Simulation summary

Ba2TiMnO6 (No. 123) (lattice fixed to that of Ba2ZrMnO6) was studied in HSE06, where its calculated energy gap equals 0.00 eV.
Within GW (G₀W₀@PBEsol), 3C-SiC ((001) biaxial strain, ε = +2%) is found to have a calculated energy gap of 1.91 eV. Measurements on unstrained SiC (3C, F-43m) find a band gap of 2.2 eV (298 K).
AlB2N2P (No. 187) (pressure: 1 GPa) was studied in PBE+D3(BJ) (remark: doubtful: the gap is so narrow that the bands may be crossed or inverted), where its calculated energy gap equals 0.07 eV.
ordered WS1.25Se0.75 (No. 6) ((001) biaxial strain, ε = +2%) was studied in GFN1-xTB (tight binding) (remark: doubtful: it relaxed to a cell whose proportions differ from the given one's by over 8%), where its calculated energy gap equals 1.28 eV.
WTi3 (R-3m) was studied in r²SCAN+rVV10, where its calculated energy gap equals 0.00 eV.
Na2ZrMoO6 (No. 146) was studied in LAK, where its calculated energy gap equals 2.50 eV.
Be2Mn (No. 194) ((0001) biaxial strain, ε = +0.8%) was studied in PBEsol, where its calculated energy gap equals 0.00 eV.
Within HSEsol, Pb2TiSnO6 (No. 123) is found to have a calculated energy gap of 2.96 eV.
Within HSE06@PBE, Ga3AlO6 (R3) is found to have a calculated energy gap of 5.08 eV. In the lab, Al0.5Ga1.5O3 (alloy, monoclinic beta, C2/m) shows a band gap of 5.15 eV (film, XPS energy loss onset).
ordered Sc0.5Al0.5N (No. 156) (lattice fixed to that of GaAlN2) was studied in GW (G₀W₀@PBE), where its calculated energy gap equals 4.15 eV.
Within HSE06, WSeTe (No. 187) is found to have a calculated energy gap of 1.09 eV.
Within GW (G₀W₀@PBEsol), MgTe (No. 225) (-1% uniaxial strain parallel to [111]) is found to have a calculated energy gap of 1.12 eV. Experimentally, unstrained MgTe (F-43m) has a band gap of 3.6 eV.
Within PBE, TiPtSi2 (No. 11) ((001) biaxial strain, ε = +2.25%) is found to have a calculated energy gap of 0.00 eV.
Within LDA, cubic Sr2ZnMoO6 (pressure: 5 GPa) is found to have a calculated energy gap of 1.99 eV. Experiment gives Sr2ZnMoO6 (I4/m) at ambient pressure a band gap of 2.7 eV (powder, diffuse reflectance).
perovskite KTaO3 ((111) biaxial strain, ε = +0.8%) was studied in r2SCAN, where its calculated energy gap equals 2.52 eV. Experimentally, unstrained KTaO3 (Pm-3m) has a band gap of 3.4 eV.
Within PBE, NiAl4 (C2/m) (at 10 GPa) is found to have a calculated energy gap of 0.00 eV.
Within r2SCAN, SrZn2Sb2 (P-3m1) (on the lattice of CaZn2Sb2) is found to have a calculated energy gap of 0.00 eV. Experiment gives unstrained SrZn2Sb2 (P-3m1) a band gap of 0.27 eV (polycrystal, thermal gap from the Seebeck maximum).
Ta3Nb2Ru5 (P4/mmm) (-2% biaxial strain in the (110) plane) was studied in PBEsol, where its calculated energy gap equals 0.00 eV.
3R-WS2 (R3m) (-1.5% biaxial strain in the (0001) plane) was studied in GW (G₀W₀@PBEsol), where its calculated energy gap equals 1.33 eV. As measured, unstrained WS2 (3R, R3m) has an optical gap of 2.07 eV.
In4GaAl2P7 (No. 160) (pressure: 0.5 GPa) was studied in PBE, where its calculated energy gap equals 0.79 eV.
ordered Sn0.5Ge0.5O2 (No. 65) (+1.5% uniaxial strain parallel to [001]) was studied in PBEsol, where its calculated energy gap equals 0.86 eV.
ordered K3Ta0.5Nb0.5Se8 (No. 5) (+2% biaxial (001) strain at constant perpendicular cell length) was studied in HSE06@PBE, where its calculated energy gap equals 1.65 eV.
Within HSE06@PBE, ordered In0.5Ga0.5S (No. 187) is found to have a calculated energy gap of 1.77 eV.
Within PBEsol, PbNbO3 (Pm-3m) (-1.2% biaxial strain in the (001) plane) is found to have a calculated energy gap of 0.00 eV.
Li2NbOsO6 (No. 146) ((0001) biaxial strain, ε = -1.6%) was studied in PBE, where its calculated energy gap equals 0.00 eV.
Cs2CuInCl6 (No. 225) was studied in r2SCAN (remark: doubtful: so small a gap may close between the k-points), where its calculated energy gap equals 0.08 eV.
Within LDA, BiScO3 (No. 161) (lattice fixed to that of BiFeO3) is found to have a calculated energy gap of 2.98 eV.
Cu2InAlO4 (P-3m1) was studied in r2SCAN, where its calculated energy gap equals 1.03 eV.
Fe5Pd3Pt2 (No. 166) (lattice fixed to that of Fe5Mn3Pt2) was studied in PBE, where its calculated energy gap equals 0.00 eV.
Within vdW-DF-cx, AlB2Sb3 (No. 156) is found to have a calculated energy gap of 0.00 eV.
Sr2BiNbO6 (Pmm2) was studied in LAK, where its calculated energy gap equals 1.83 eV.
Within PBE, K5AgTe3 (No. 189) (pressure: 0.5 GPa) is found to have a calculated energy gap of 1.21 eV.